Calculated properties

[DFT-r2SCAN] Sc2Fe5C4 [Fmmm, no. 69]: on-site magnetic moment m_Sc = -0.17 μB
[DFT-r2SCAN] GdLuAs2 [R-3m, no. 166]: on-site magnetic moment m_Gd = 7.02 μB, on-site magnetic moment m_As = -0.05 μB
[DFT-r2SCAN] Cs3NbF7 [Cm]: on-site magnetic moment m_Nb = 0.51 μB
[DFT-r2SCAN] V6MnIn [Pm-3, no. 200]: on-site magnetic moment m_V = 0.41 μB, on-site magnetic moment m_Mn = -2.89 μB
[r2SCAN+rVV10] K5Ti2S6 [C2/c, no. 15]: on-site magnetic moment m_Ti = 0.36 μB
[DFT-r2SCAN] CuMn4InSe8 [F-43m]: on-site magnetic moment m_Cu = -0.17 μB, on-site magnetic moment m_In = 0.04 μB, on-site magnetic moment m_Mn = 4.00 μB
[DFT-r2SCAN] ScCo12B6 [R-3m, no. 166]: on-site magnetic moment m_Sc = -0.19 μB, on-site magnetic moment m_B = -0.06 μB
[r2SCAN+U] InPuF6 [Fm-3m, no. 225]: on-site magnetic moment m_Pu = 4.39 μB
[r2SCAN+rVV10] CsK2CeI8 [P2/m]: on-site magnetic moment m_Ce = 0.38 μB
[r2SCAN+U] Cs2NaPuCl6 [I4/m, no. 87]: on-site magnetic moment m_Pu = 4.70 μB
[DFT-r2SCAN] La2ZnIrO6 [R-3]: on-site magnetic moment m_Ir = 0.47 μB; vs experiment: La2ZnIrO6 (monoclinic double perovskite, P21/c): ordered moment 0.87 μB (for Ir, 1.8 K, neutron powder diffraction)
[DFT-r2SCAN] Ca2PaPuN4 [P2/m, no. 10]: on-site magnetic moment m_Pa = 0.11 μB, on-site magnetic moment m_Pu = 4.23 μB
[DFT-r2SCAN] Ni2Pd3Pt2 [C2/m, no. 12]: on-site magnetic moment m_Ni = 1.16 μB, on-site magnetic moment m_Pt = 0.39 μB
[DFT-r2SCAN] TiFeCo4 [F-43m, no. 216]: on-site magnetic moment m_Ti = -0.78 μB, on-site magnetic moment m_Fe = 3.12 μB, on-site magnetic moment m_Co = 1.77 μB
[r2SCAN+U+rVV10] RbPbMn2I8 [P-3]: on-site magnetic moment m_Pb = -0.03 μB, on-site magnetic moment m_Mn = 4.44 μB
[r2SCAN+U+rVV10] KCo2PdBr8 [P-1, no. 2]: on-site magnetic moment m_Co = 2.54 μB, on-site magnetic moment m_Pd = -0.47 μB
[DFT-r2SCAN] Co3Ni2Ir2 [C2/m, no. 12]: on-site magnetic moment m_Ni = 0.83 μB, on-site magnetic moment m_Ir = 0.51 μB
[DFT-r2SCAN] La2Si [Pnma, no. 62]: on-site magnetic moment m_Si = -0.03 μB
[DFT-r2SCAN] Eu2(CN2)F2 [P-3m1]: on-site magnetic moment m_Eu = 6.74 μB
[DFT-r2SCAN] TiNi6Pd [P4/mmm, no. 123]: on-site magnetic moment m_Ti = -0.22 μB, on-site magnetic moment m_Pd = 0.12 μB
[r2SCAN+rVV10] K4LiPa3Te8 [R-3m, no. 166]: on-site magnetic moment m_Pa = 1.22 μB
[r2SCAN+rVV10] AgTa2F12 [P-1, no. 2]: on-site magnetic moment m_Ag = 0.62 μB
[DFT-r2SCAN] GdYRu2Si4 [Pm, no. 6]: on-site magnetic moment m_Gd = 7.07 μB
[r2SCAN+U] MgNiCo3O8 [R-3m, no. 166]: on-site magnetic moment m_Ni = -1.69 μB, on-site magnetic moment m_Co = 1.08 μB
[r2SCAN+rVV10] Tl3Sr2NpSe6 [C2/m, no. 12]: on-site magnetic moment m_Np = 2.68 μB
[DFT-r2SCAN] Fe3Co [C2/m, no. 12]: on-site magnetic moment m_Co = 1.99 μB
[DFT-r2SCAN] NaLi4Zn3F12 [Im-3]: on-site magnetic moment m_Zn = 0.11 μB, on-site magnetic moment m_F = 0.06 μB
[DFT-r2SCAN] CaCo2P2 [I4/mmm]: on-site magnetic moment m_Co = 0.73 μB; vs experiment: ordered moment 0.35 μB (single crystal, for Co, 4.2 K, zero-field 59Co NMR)
[r2SCAN+U] Eu2BiFeO7 [Imma]: on-site magnetic moment m_Fe = 3.94 μB
[DFT-r2SCAN] AcZnPuO6 [P312]: on-site magnetic moment m_Pu = 1.18 μB, on-site magnetic moment m_O = -0.07 μB
[r2SCAN+U] Cs2KCrF6 [Fm-3m, no. 225]: on-site magnetic moment m_Cr = 2.42 μB
[r2SCAN+U] SrCeInBr6 [P-31c, no. 163]: on-site magnetic moment m_Ce = 1.01 μB